Experimentally, AlCu (C2/m) has a formation enthalpy of -9.5 kcal/mol, or -0.206 eV/atom (298 K).
Task: estimate the PET-MAD-S 1.6 (machine-learned potential) result for η2-AlCu.
Answer: formation energy -0.23 eV per atom

Q: What does PET-MAD-S 1.6 (machine-learned potential) give for KCuPbN2 in P-4m2?
A: The formation energy is 0.66 eV per atom.

Task: estimate the GGA-PBEsol result for Sn6S3SeTe2 in C2/m (remark: doubtful: it includes the strain energy of another functional's geometry).
Answer: formation energy -0.37 eV per atom

Task: estimate the SCAN result for CoPtCuNi in P4mm (remark: doubtful: it includes the strain energy of another functional's geometry).
Answer: formation energy -0.02 eV per atom

Task: estimate the SevenNet-l3i5 (machine-learned potential) result for Sc2GaN3 in I4/mmm.
Answer: formation energy -1.30 eV per atom

Task: estimate the PBE+D3(BJ) result for Re2Mo2S7Se in P3m1.
Answer: formation energy -0.67 eV per atom

Q: What does LAK give for Fe2CoPt3Ni2 in Pmmm (remark: doubtful: it includes the strain energy of another functional's geometry)?
A: The formation energy is -0.28 eV per atom.

As measured, CuGaTe2 (I-42d) has a formation enthalpy of -168.2 kJ/mol.
Task: estimate the GGA-PBEsol result for CuGaTe2 in R-3m.
Answer: formation energy -0.10 eV per atom

Q: What does LDA give for Zn2PI in P3m1?
A: The formation energy is -0.30 eV per atom.

Task: estimate the r²SCAN result for TiMoAl6 in Cmmm.
Answer: formation energy -0.41 eV per atom

Task: estimate the GGA-PBEsol result for Pb2SnTiO6 in P4mm (remark: doubtful: it includes the strain energy of another functional's geometry).
Answer: formation energy -1.90 eV per atom

Q: What does GGA-PBEsol give for KLiTaNbO6 in R3?
A: The formation energy is -2.64 eV per atom.

As measured, InP (cubic, F-43m) has a formation enthalpy of -85 kJ/mol.
Q: What does r²SCAN give for InP in P63/mmc (remark: doubtful: it includes the strain energy of another functional's geometry)?
A: The formation energy is -0.04 eV per atom.

Q: What does PBE+U give for Sr3B2V3O12 in P-62m?
A: The formation energy is -2.89 eV per atom.

As measured, TiSi2 (Fddd) has a formation enthalpy of -170.9 kJ/mol (powder, high-temperature calorimetry).
Task: estimate the GGA-PBEsol result for TiSi2 in Fm-3m.
Answer: formation energy 0.09 eV per atom

Task: estimate the GGA-PBEsol result for Zr3HfTi4Si8 in Pmm2 (remark: doubtful: it includes the strain energy of another functional's geometry).
Answer: formation energy -0.58 eV per atom